| compound | symmetry | method | remark | result | experiment |
|---|---|---|---|---|---|
| ZnInAlS4 | I-4 | HSE06 | - | calculated Eg^dir 3.34 eV; calculated band gap including spin-orbit coupling 3.31 eV | - |
| Ti2Si2O7 | C2/m, monoclinic | HSE06 | - | calculated Eg^dir 3.18 eV; density ρ 3.62 g/cm³; energy relative to the most stable decomposition products 22 meV per atom | - |
| KAg2SbS4 | I-42m | HSE06 | - | calculated Eg^dir 2.37 eV; calculated band gap including spin-orbit coupling 1.71 eV; density ρ 4.00 g/cm³; energy relative to the most stable decomposition products -9 meV per atom | - |
| Cu2CdGeTe4 | I-42m | HSE06 | - | calculated Eg^dir 0.74 eV; calculated band gap including spin-orbit coupling 0.46 eV | - |
| Pb2TmSbO6 | C2/c, monoclinic | r2SCANh | 4f levels left out | calculated Eg^dir 3.98 eV; calculated band gap including spin-orbit coupling 3.75 eV | - |
| AgIn5S8 | Pmma, orthorhombic | HSE06 | - | calculated Eg^dir 1.61 eV; calculated band gap including spin-orbit coupling 1.52 eV | AgIn5S8 (Fd-3m): band gap 1.8 eV (300 K) |
| Ga3Re(NO2)4(NO3)16 | P1 | HSE06 | - | calculated Eg^dir 1.62 eV | - |
| ZnSiSb2 | I-42d, tetragonal | r2SCAN+rVV10 | - | calculated Eg^dir 1.03 eV | - |
| CdC4HO4N3·2H2O | P21/c | HSE06 | - | calculated Eg^dir 5.25 eV | - |
| chromium selenide bromide | Pmmn, orthorhombic | HSE06 | - | calculated Eg^dir 1.07 eV | - |
| HfV2O6 | Pbcn | r2SCANh | - | calculated Eg^dir 1.46 eV; density ρ 6.87 g/cm³; energy relative to the most stable decomposition products 14 meV per atom | - |
| ZrSe2S | P21/m, monoclinic | HSE06+D3 | - | calculated Eg^dir 1.18 eV; calculated band gap including spin-orbit coupling 1.05 eV; density ρ 5.48 g/cm³; energy relative to the most stable decomposition products -13 meV per atom | - |
| Sr2CeIrO6 | P21/c | r2SCANh | - | calculated Eg^dir 1.02 eV; density ρ 7.16 g/cm³; energy relative to the most stable decomposition products 14 meV per atom | band gap 0.3 eV (activation fit to high-temperature resistivity) |
| orthorhombic dicadmium stannate | - | r2SCAN+rVV10 | - | calculated Eg^dir 1.14 eV | - |
| Ag2MgSiSe4 | I-42m, tetragonal | HSE06 | - | calculated Eg^dir 1.85 eV; calculated band gap including spin-orbit coupling 1.77 eV; density ρ 4.78 g/cm³; energy relative to the most stable decomposition products 21 meV per atom | - |
| ordered Ge0.125Si0.875 | P-43m, cubic | r2SCAN+rVV10 | - | calculated Eg^dir 0.55 eV | - |
| HgGa2Se2 | R-3m, rhombohedral | HSE06 | - | calculated Eg^dir 1.72 eV | - |
| monoclinic barium bismuth oxide | C2/m, monoclinic | HSE06 | - | calculated Eg^dir 1.77 eV | - |
| InSbS4 | P2/m, monoclinic | HSE06 | - | calculated Eg^dir 1.48 eV; calculated band gap including spin-orbit coupling 1.12 eV | - |
| CaSb2Te4 | R-3m, rhombohedral | HSE06 | - | calculated Eg^dir 1.40 eV; calculated band gap including spin-orbit coupling 0.96 eV; density ρ 5.34 g/cm³; energy relative to the most stable decomposition products 41 meV per atom | - |
| Na2CoGaO4 | R-3m, rhombohedral | r2SCAN+U | - | calculated Eg^dir 3.04 eV | - |
| Tb2CuGe4O12 | P-1, triclinic | HSE06 | 4f levels left out | calculated Eg^dir 4.46 eV; calculated band gap including spin-orbit coupling 4.40 eV | - |
| AgAl3As2Se2 | P-4m2 | HSE06 | - | calculated Eg^dir 2.08 eV | - |
| CuZn2AlS4 | I-42m, tetragonal | HSE06 | - | calculated Eg^dir 3.14 eV | - |